{"formula": "BaNd₂S₅Zn", "sg": "I4/mcm, no. 140", "xc": "r²SCAN", "density [g/cm^3]": 5.09, "decomposition energy ΔEd (compound minus competing phases) [meV atom⁻¹]": 14}
{"formula": "K2NiF4-type O₄Sr₂Ti", "xc": "r2SCAN, Reuss's bound at 300 K", "bulk modulus in the Reuss approximation at T = 300 K from the r2SCAN meta-GGA [GPa]": 131.2}
{"formula": "La2Rh6B", "sg": "Fm-3m", "xc": "r²SCAN", "mean atomic volume [Å³ per atom]": 16}
{"formula": "CTaV₂", "sg": "Cmcm, no. 63", "xc": "r²SCAN", "G [GPa]": 104, "Young modulus [GPa]": 270}
{"formula": "Sr2NiWO6", "sg": "I4/m", "xc": "r2SCAN+U", "maximum atomic magnetic moment μ_max [μ_B]": 1.71, "μ_0M_s [T]": 0.00, "FM stabilisation energy against the most favourable competing order [meV per magnetic atom]": -13, "observed": "ordered moment = 1.9 μB (for Ni, give or take 0.2, at 1.5 K, by neutron diffraction, on a powder)"}
{"formula": "Li5Ca3Zn2", "sg": "P4/mbm", "xc": "isotropic Eliashberg theory in r2SCAN", "superconducting critical temperature Tc (isotropic Migdal–Eliashberg, r2SCAN, with any spin–orbit coupling correction) [K]": 0.2}
{"formula": "YMoO3", "sg": "Pnma", "xc": "r²SCAN", "lowest optical phonon frequency at Γ [cm^-1]": 58}
{"formula": "Ca₃MgO", "sg": "Pm3̄m, no. 221", "xc": "r²SCAN", "electron transport relaxation time τtr at 300 K (Drude model, r2SCAN, incl. any SOC correction) [fs]": 19.7, "phonon-limited electrical resistivity at 77 K from the Ziman formula [μΩ·cm]": 2.44, "unscreened free-carrier plasma energy (r2SCAN meta-GGA, any SOC correction included) [eV]": 3.88, "phonon-limited TCR at 300 K (r2SCAN, including any SOC correction) [% per K]": 0.366, "resistivity anisotropy ρ_max/ρ_min (r2SCAN, with any spin-orbit correction)": 1.00, "electrical resistivity due to phonon scattering at 300 K in the direction of highest conductivity (r²SCAN plus any spin-orbit coupling correction) [μΩ·cm]": 16.45}